DFT results

- monoclinic nickel diphosphide (C2/c, monoclinic), biaxial ε∥ = -1.5%, (010) plane: M06-SX calculated direct band gap 1.537 eV; vs observed: unstrained NiP2 (monoclinic, C2/c): band gap 0.5 eV (polycrystal, thermal gap, extrapolated to 0 K, resistivity versus temperature)
- SrCa₂NAs (P4/mmm, tetragonal), at the lattice parameters of SrCa₂NSb: LDA calculated direct band gap 0.181 eV
- CsScTe₂ (P6₃/mmc, hexagonal): r2SCAN calculated direct band gap 1.744 eV
- ordered Rb₀.₅K₁.₅ZnAsH (Pm, monoclinic): M06-SX calculated direct band gap 2.466 eV
- Hg₃S₂Se (C2/c, monoclinic), at the lattice parameters of Pb₃S₂Se: rev-vdW-DF2 calculated direct band gap 0.177 eV
- SiC (P3m1): WC calculated direct band gap 2.774 eV; vs observed: SiC (cubic, F-43m): smallest direct gap 6.0 eV (300 K)
- MgCdSe2 (P-4m2), on the lattice of MgCdS2: B3PW91 calculated direct band gap 3.077 eV
- anatase-type zirconium dioxide: SOGGA11-X calculated direct band gap 8.058 eV; vs observed: ZrO2 (monoclinic, P21/c): smallest direct gap 5.3 eV (electron energy loss spectroscopy)